Computed values

HISS run on In5PN2Sb2 (space group C2/m) (remark: doubtful: it relaxed to a cell whose proportions differ from the given one's by over 8%) finished: volume = 19.9 Å³ per atom
r2SCAN+rVV10 run on AuFeF6 (space group R-3) finished: volume = 12.8 Å³ per atom
DFT-PBEsol run on Ag4I3Cl (space group Pm-3m) finished: volume = 25.3 Å³ per atom
MS1 run on NbCaNO2 (space group P4mm) finished: volume = 13.9 Å³ per atom
DFT-PBEsol run on OsKCsO4 (space group I-4) finished: volume = 25.2 Å³ per atom
HSE06+D3(BJ) run on AlIn3Se6 (space group Cm) finished: volume = 24.6 Å³ per atom
DFT-PBEsol run on Au3KRb2As2 (space group R-3m), P = 2 GPa finished: volume = 26.7 Å³ per atom
DFT-PBEsol run on BaCaB2O5 (space group C2) finished: volume = 13.3 Å³ per atom
PET-MAD-S 1.6 (machine-learned potential) run on ZrNaCsF6 (space group P312) finished: volume = 20.7 Å³ per atom
DFT-PBEsol run on TaVCu6Zn4 (space group I4/mmm), at 5 GPa finished: volume = 12.3 Å³ per atom
PBEsol+U run on MnCs2Cl4Br2 (space group I4/mmm) finished: volume = 30.2 Å³ per atom
PET-OMat-S+D3(BJ) (machine-learned potential) run on TiF2 (space group R3m) finished: volume = 11.7 Å³ per atom [experimental value: TiF2 (Fm-3m): volume 11.42 Å³/atom (diffraction)]
DFT-PBEsol run on Ga2InZn3Pd3Rh3 (space group Cmm2), P = 4 GPa finished: volume = 13.8 Å³ per atom
DFT-PBEsol run on Pb3SeTe2 (space group Immm) finished: volume = 31.7 Å³ per atom
TM run on AlZnB4 (space group P6/mmm) finished: volume = 8.6 Å³ per atom
HSE12s run on MoCrV10 (space group C2/m) (remark: doubtful: it relaxed to a cell whose proportions differ from the given one's by over 8%) finished: volume = 13.0 Å³ per atom